DFT results

RhNiP (No. 189) by hybrid DFT (HSE06) (remark: doubtful: the k-mesh, or the interpolation on it, may be too coarse) → mean density of states in a window of roughly ±0.2 eV centred on E_F 0.289 states/eV per atom
LaAlSi (P-6m2) by HISS → mean density of states in a window of roughly ±0.2 eV centred on E_F 0.170 states/eV per atom
ScIn3 (No. 225) by DFT (PBEsol) → mean density of states in a window of roughly ±0.2 eV centred on E_F 0.779 states/eV per atom, Fermi-surface average of v_F 6.070 10⁵ m/s
Fe2CoPtNi2 (No. 99), -0.8% biaxial strain in the (110) plane by DFT (r2SCAN) → mean density of states in a window of roughly ±0.2 eV centred on E_F 0.804 states/eV per atom, spin polarization near E_F -64.06 %, highest spin magnetic moment among all atomic sites 3.049 μB, E_strain 0.849 meV/atom, mean in-plane stress (negative in compression) -1.238 GPa
γ-TiAl (P4/mmm), +3.6% shear strain between [001] and [110] by WC → mean density of states in a window of roughly ±0.2 eV centred on E_F 0.914 states/eV per atom, Fermi-surface average of v_F 3.640 10⁵ m/s, E_strain 7.628 meV/atom, τ 4.297 GPa
CuInSb (No. 156) by DFT (r2SCAN) → mean density of states in a window of roughly ±0.2 eV centred on E_F 0.403 states/eV per atom, Fermi-surface average of v_F 10.71 10⁵ m/s, direction-averaged ω_p 7.591 eV, Drude ħω_p (ab-plane component) 7.373 eV, ħω_p,c 8.009 eV, direction-averaged resistivity scaling figure of merit (ρ_0λ) 9.706 10⁻¹⁶ Ω m²
Ti3ZnAl3Si2 (No. 189) by mTASK → mean density of states in a window of roughly ±0.2 eV centred on E_F 0.605 states/eV per atom
PtNi (No. 166) by hybrid DFT (HSE06) → mean density of states in a window of roughly ±0.2 eV centred on E_F 0.283 states/eV per atom, spin polarization near E_F 1.43 %, highest spin magnetic moment among all atomic sites 1.173 μB; vs measured: Ni0.5Pt0.5 (alloy, Fm-3m): ordered moment 0.28 μB (for Ni, magnetic diffuse neutron scattering)
La2NiSi (No. 160) by AM05 → mean density of states in a window of roughly ±0.2 eV centred on E_F 0.663 states/eV per atom, Fermi-surface average of v_F 3.000 10⁵ m/s
HfZr2Ru3 (No. 123) by MS2 → mean density of states in a window of roughly ±0.2 eV centred on E_F 0.247 states/eV per atom
TiPtCu (No. 129) by vdW-DF2 → mean density of states in a window of roughly ±0.2 eV centred on E_F 0.483 states/eV per atom
Mg6CuGa (I4/mmm) by OFR2 → mean density of states in a window of roughly ±0.2 eV centred on E_F 0.338 states/eV per atom
NiAg3 (Pmmm) by WC → mean density of states in a window of roughly ±0.2 eV centred on E_F 0.520 states/eV per atom, Fermi-surface average of v_F 4.815 10⁵ m/s
Hf2Al (No. 140) by r2SCAN+SOC → mean density of states in a window of roughly ±0.2 eV centred on E_F 0.930 states/eV per atom
Si4C3Ge (No. 215), +0.5% biaxial strain in the (001) plane by BEEF-vdW → mean density of states in a window of roughly ±0.2 eV centred on E_F 0.137 states/eV per atom, E_strain 0.548 meV/atom, mean in-plane stress (negative in compression) 1.441 GPa
ZrAg5Ga (No. 123) by DFT (r2SCAN) → mean density of states in a window of roughly ±0.2 eV centred on E_F 0.729 states/eV per atom
HfW2TiSi4 (No. 6) by DFT (LDA) → mean density of states in a window of roughly ±0.2 eV centred on E_F 0.352 states/eV per atom
SrAuGe3 (I4mm), on the lattice of SrAuSn3 by HISS+SOC → mean density of states in a window of roughly ±0.2 eV centred on E_F 0.327 states/eV per atom
TiPd5 (No. 65) by DFT (r2SCAN) → mean density of states in a window of roughly ±0.2 eV centred on E_F 0.498 states/eV per atom
Mg3Ir2Ag (No. 123) by r2SCAN+rVV10 → mean density of states in a window of roughly ±0.2 eV centred on E_F 0.291 states/eV per atom
Ti2NbGe3 (No. 187) by hybrid DFT (HSE06) → mean density of states in a window of roughly ±0.2 eV centred on E_F 0.371 states/eV per atom
GaSc2Au (Fm-3m) by DFT (r2SCAN) → mean density of states in a window of roughly ±0.2 eV centred on E_F 0.610 states/eV per atom, direction-averaged ω_p 4.422 eV, direction-averaged resistivity scaling figure of merit (ρ_0λ) 14.14 10⁻¹⁶ Ω m²
TiNbGe (No. 139) by optB86b-vdW → mean density of states in a window of roughly ±0.2 eV centred on E_F 0.559 states/eV per atom
Li3AgTe (No. 176) by DFT (PBEsol) → mean density of states in a window of roughly ±0.2 eV centred on E_F 0.290 states/eV per atom